Compound & Symmetry & System & Functional & Remark & Result & measured \\
\hline
1T-Li$_2$MnO$_2$ & - & - & HSE03 & - & calculated VBM–CBM gap 3.6 eV & - \\
W3MoO12 & Amm2 & - & r2SCAN meta-GGA & doubtful & electron effective mass m* 0.27 m_e & - \\
ordered MoS$_{1.5}$Te$_{0.5}$ & P3m1, No. 156 & uniaxially strained by +4.5% along [0001], zero transverse strain & PET-OMAD-S+D3(BJ) (machine-learned potential) & - & total energy per atom referenced to zero strain 8.707 meV atom⁻¹; uniaxial tensile stress (negative in compression) 3.039 GPa & - \\
ScInN2 & P3m1 & - & PET-OMat-S (machine-learned potential) & - & compression modulus 128 GPa & - \\
rutile RuO$_2$ & - & at 1.5 GPa & WC & - & DOS within ~0.2 eV of E$_F$ 0.583 states/eV per atom & - \\
PdIrGe & P4/nmm, No. 129 & - & SCAN & - & volume 15 A^3/atom & - \\
CrNiAs & P$\bar{6}$2m, No. 189 & ε$_{biax}$ = -2.4% in the (0001) plane & DFT (PBE) & - & spin polarisation in the vicinity of the Fermi level 49.32 %; largest local magnetic moment (spin contribution) 2.679 μ_B; avg. in-plane stress (+ = tension) -4.928 GPa & unstrained CrNiAs (P-62m): ordered moment = 1.25 μB (powder, for Cr, neutron diffraction) \\
LaScTiBiO6 & Pm & at 6 GPa & DFT (PBEsol) & doubtful & DOS within ~0.2 eV of E$_F$ 0.043 states/eV per atom & - \\